DFT results

At the LDA level, In$_7$N$_3$Sb$_4$ in R3 (under 2 GPa) shows a cell volume per atom of 23.2 Å³/atom.
At the HSE06 level, Ba$_2$CaRuO$_6$ in I4/m (remark: not the ground state) shows a cell volume per atom of 14.4 Å³/atom.
According to PBEsol, Rb$_3$K$_3$Te$_2$F$_2$ in Fmmm has a cell volume per atom of 30.6 Å³/atom.
According to OFR2, Nb$_2$WC$_2$ in R3m has a cell volume per atom of 12.3 Å³/atom.
According to PBEsol, VWO5 in Amm2 has a cell volume per atom of 12.4 Å³/atom.
At the MACE-MPA-0 (machine-learned potential) level, Sn3Si5 in R3m (at 8 GPa) shows a cell volume per atom of 23.5 Å³/atom.
According to LDA, SnPbSi in P3m1 has a cell volume per atom of 29.3 Å³/atom.
According to SevenNet-l3i5 (machine-learned potential), tilasite (CaMgAsO$_4$F) has a cell volume per atom of 12.7 Å³/atom. Experiment gives CaMgAsO4F (C2/c) a volume of 12.11 Å³/atom (diffraction).
According to MACE-MPA-0+D3(BJ) (machine-learned potential), chalcopyrite silver thioaluminate (under 1.5 GPa) has a cell volume per atom of 20.4 Å³/atom. When AgAlS2 (I-42d) at ambient pressure is measured, the volume is 20.80 Å³/atom (diffraction).
According to LDA, Li$_2$InGaTe$_4$ in I$\bar{4}$ (under 8 GPa) has a cell volume per atom of 24.9 Å³/atom.
At the HSE06 level, TiMoGe2Si2 in Amm2 (+2% uniaxial strain along [001]) shows a cell volume per atom of 14.5 Å³/atom.
At the LAK level, InTe in Fm-3m shows a cell volume per atom of 32.6 Å³/atom. In the lab, it shows a volume of 29.22 Å³/atom (diffraction).
According to LDA, antifluorite rubidium(I) oxide has a cell volume per atom of 23.4 Å³/atom. When it is measured, the volume is 25.52 Å³/atom (diffraction).
At the HSE06 level, Au$_2$Al$_2$Se$_3$S in P1 shows a cell volume per atom of 21.2 Å³/atom.
According to WC, HfSiC$_2$ in P6$_3$mc (under 5 GPa) has a cell volume per atom of 12.7 Å³/atom.
At the PBEsol level, HfTiIr2Ag2Ga2 in P-4m2 shows a cell volume per atom of 15.6 Å³/atom.